Simulation summary

Q: What does PBEsol give for 24R-carborundum?
A: The average volume per atom is 10.5 A^3/atom.
In the lab, it shows a volume of 10.37 Å³/atom (24-layer polytype, diffraction).

Q: What does PET-MAD-S 1.6+D3(BJ) (machine-learned potential) give for BiSbI6 (R3, no. 146)?
A: The average volume per atom is 41.6 A^3/atom.

Task: estimate the PBEsol result for MgZnSi2N4 (Pc, no. 7) (uniaxially strained by +2.4% along [010]).
Answer: average volume per atom 10.6 A^3/atom

Task: estimate the r2SCAN result for NbWMoSi6 (Fmm2, no. 42) ((001) plane strained biaxially by +1.2%).
Answer: average volume per atom 14.1 A^3/atom

Task: estimate the PBE result for CaNi2P2 (I4/mmm, no. 139) (uniaxially strained by +3.6% along [001]).
Answer: average volume per atom 14.6 A^3/atom

Task: estimate the r2SCAN+D3(BJ) result for ordered SnS0.6Se1.4 (P3m1, no. 156) ((0001) plane strained biaxially by -1.5%).
Answer: average volume per atom 24.8 A^3/atom

Q: What does PBE give for lead tin tetrafluoride (P2_1, no. 4)?
A: The average volume per atom is 19.3 A^3/atom.

Task: estimate the PBEsol result for CaMnSi (P4/nmm, no. 129).
Answer: average volume per atom 19.2 A^3/atom
Experimentally, CaMnSi (P4/nmm) has a volume of 20.81 Å³/atom (diffraction).